| formula | symmetry | case | functional | remark | result | expt. |
|---|---|---|---|---|---|---|
| yttrium phosphate | - | film with its surfaces parallel to the (100) planes, t ≈ 10 Å, outermost O atoms replaced with Se | PBE0@PBE | - | calculated electronic band gap 3.73 eV | - |
| β-Si3N4 | P63/m | (0001) surface, 5.8 Å film | PET-OMat-S (machine-learned potential) | - | surface energy γ 2.61 J/m^2 | Si3N4 (phase not stated): mean surface energy 1.8 J/m² (clean powder) |
| Te8S | C2 | (100)-oriented surface, 11.0 Å slab | HSE06@PBE | doubtful: the k-points may have missed a band edge, or a crossing of bands | conduction band minimum below the vacuum level 3.72 eV | - |
| MoSTe | Cm | two-dimensional crystal, 2 monolayers | HSE06@PBE | doubtful | VBM depth below vacuum 5.50 eV | - |
| SnSiO4 | P-421m | (100) surface, 4.5 Å film | r²SCAN+rVV10 | - | VBM depth below vacuum 8.40 eV | - |
| calcite-type iron borate | - | magnesium-for-iron substitution, 1 out of 8 | PBE | - | cell spin magnetic moment 4 μ_B; largest single-site spin moment (m_max) 3.728 μ_B | - |
| BiSb5Te9 | Cm | two-dimensional crystal, 2 monolayers | r²SCAN+D3(BJ) | - | VBM depth below vacuum 4.93 eV | - |
| InBi | P4/nmm | (100) surface, 9.9 Å film | PBE | - | average nearest-neighbour interatomic distance 3.165 angstrom; z_max − z_min of the slab's atomic positions 7.340 angstrom; closest atom–atom distance 3.160 angstrom | - |
| gallium phosphide | - | (110)-oriented surface, 13.5 Å slab | PBEsol+D3(BJ) | - | conduction band minimum below the vacuum level 4.47 eV | electron affinity 3.45 eV (single crystal, (110) face, cleaved surface, approximate preliminary value, photoemission) |
| B1 cesium iodide | - | (001)-oriented surface, 15.3 Å slab | r2SCAN | - | conduction band minimum below the vacuum level 1.10 eV | CsI (Pm-3m): electron affinity 0.1 eV |
| TaVN | P4/nmm | - | PET-OMat-S (machine-learned potential) | - | bulk modulus B 269 GPa | - |
| LuAsO4 | I41/amd | neutral As vacancy, 48-atom cell | HSE03 | - | calculated largest eigenvalue gap in the neighborhood of the Fermi level 2.171 eV; calculated energy separation between the highest filled and lowest empty states 1.576 eV; cell spin magnetic moment 1 μ_B; largest single-site spin moment (m_max) 0.315 μ_B | - |
| ordered CdS0.5Se0.5 | Cm | - | HSE06@PBE | - | calculated electronic band gap 1.65 eV | - |
| potassium bismuth sulfide | R-3m | (11-20)-oriented surface, 8.2 Å slab | LAK | - | VBM depth below vacuum 4.59 eV | - |
| Zn2HfSnO6 | R3 | boron-for-zinc substitution (site 1 of 2), 1 out of 8 | PBE | - | a 5.315 angstrom; unit-cell parameter c 14.69 angstrom; average distance from the impurity site to the 3 nearest atoms 1.416 angstrom; relative variation of the volume per atom 0.979 % | - |
| ordered Mg0.5Zn0.5O | P4/mmm | - | PW91 | doubtful: it includes the strain energy of another functional's geometry | energy of mixing ΔE_mix (reference states: MgO and ZnO, both in space group Fm-3m) -7.225 meV per atom | - |
| Cd2PCl | - | film with its surfaces parallel to the (11-20) planes, around 9 Å in thickness, indices relative to the ordered structure's axes, outermost P exchanged for As | PBEsol | - | average nearest-neighbour interatomic distance 2.509 angstrom; geometric thickness (center to center of the outermost atoms) 7.610 angstrom; nearest-neighbour separation between a substitutional atom and the host film 2.498 angstrom | - |
| GeSi4 | Cm | neutral Si vacancy (site 4 of 8), 30-atom cell, Ge-rich | PBEsol | doubtful | E_form 2.72 eV | - |
| YSc2N3 | P-3m1 | - | PBE | - | ΔHf -1.82 eV per atom | - |
| molybdenum tetraboride | Immm | (110)-oriented surface, 5.1 Å slab | PBE | - | average nearest-neighbour interatomic distance 1.807 angstrom; z_max − z_min of the slab's atomic positions 3.108 angstrom; closest atom–atom distance 1.693 angstrom | - |
| MgGa2SnN4 | Pm | - | MACE-MPA-0 (machine-learned potential) | - | Voigt–Reuss–Hill shear modulus 68.67 GPa; VRH Young's modulus 174.5 GPa | - |
| zinc telluride | - | (110)-oriented surface, 19.3 Å slab | r²SCAN+D3(BJ) | - | conduction band minimum below the vacuum level 3.23 eV | ZnTe (zincblende, F-43m): electron affinity 3.53 eV |
| CdH2O2 | P-3m1 | sheet, 3 layers | HSE06@PBE | - | calculated electronic band gap 3.51 eV | CdH2O2 (P-3m1): band gap 4.45 eV (nanostructure, 40 nm, optical absorption) |
| ordered Ge0.375Si0.625 | Pmm2 | tin-for-germanium substitution (site 1 of 3), 1 out of 12 | HSE06@PBE | - | calculated largest eigenvalue gap in the neighborhood of the Fermi level 0.867 eV; calculated energy separation between the highest filled and lowest empty states 0.867 eV | - |
| InCu3O2 | R-3m | - | WC | without LO-TO splitting | highest-frequency Γ mode without LO–TO splitting 603 1/cm | - |
| InPbTe2 | - | film with its surfaces parallel to the (110) planes, around 13 Å thick, {100} surface in the parent cubic setting, substitutional Sr on the outermost Pb sites | PBE | - | calculated electronic band gap 0.00 eV | - |
| rhodium metal | - | (111)-oriented surface, 8.7 Å slab | PBE | - | surface energy γ 1.99 J/m^2 | - |
| CoNi3Si8 | Pmmm | neutral nickel vacancy (site 2 of 2), 24-atom supercell, elemental reference states | PBEsol | - | E_form 2.62 eV | - |
| hcp Zn | P63/mmc | (10-10) surface, 9.1 Å film | PBE+D3 | - | E_vac − EF 4.18 eV | Zn (hcp, P63/mmc): work function 4.22 eV (photoelectric) |
| ordered Si0.5Sn0.5 | R-3m | aluminum-for-tin substitution, x_Al = 12.5% | PBEsol | doubtful | density of electronic states g(E) within roughly 0.4 eV on either side of the Fermi level 0.235 states/eV per atom | - |
| Cd3SeS2 | Cmc21 | (110)-oriented surface, 6.3 Å slab | r2SCAN | - | average nearest-neighbour interatomic distance 2.511 angstrom; z_max − z_min of the slab's atomic positions 4.699 angstrom; closest atom–atom distance 2.466 angstrom | - |
| ordered Sn0.25Ge0.75 | P3m1 | neutral tin vacancy (site 2 of 2), 32-atom cell, Ge-rich growth conditions | r2SCAN | doubtful | E_form 0.73 eV | - |